Al2NP in No. 156, -1% biaxial strain in the (11-20) plane
functional: DFT-PBE
theoretical Eg: 0.0 eV

Ti2ZrHfO8 in No. 25, +2.4% uniaxial strain along [001]
functional: DFT-PBEsol
total energy per atom referenced to zero strain: 2.822 meV per atom
uniaxial stress (tension positive): 3.006 GPa

ordered W0.25Mo0.75Te2 in No. 44, -0.75% uniaxial strain along [001]
functional: rVV10
total energy per atom referenced to zero strain: 0.493 meV per atom
uniaxial stress (tension positive): -0.806 GPa

4H-SiC in No. 186, started as P63mc (form 1)
functional: Tersoff (force field)
atomic volume: 10 A^3/atom
expt.: SiC (R3m): volume 10.33 Å³/atom (diffraction)

AlTiPr2O6 in No. 148, -1% uniaxial strain along [0001]
functional: DFT-PBE
highest spin magnetic moment among all atomic sites: 2.123 μ_B

rock salt SrO, -2% uniaxial strain along [001]
functional: DFT-PBEsol
total energy per atom referenced to zero strain: 3.967 meV per atom
uniaxial stress (tension positive): -3.763 GPa

WTaSe2Te2 in No. 187
functional: DFT (LDA)
remark: doubtful: it includes the strain energy of another functional's geometry
ΔEf: -0.5 eV/atom

ordered MnSe0.25Te0.75 in No. 99, +0.5% biaxial strain in the (001) plane
functional: DFT (LDA)
highest spin magnetic moment among all atomic sites: 3.401 μ_B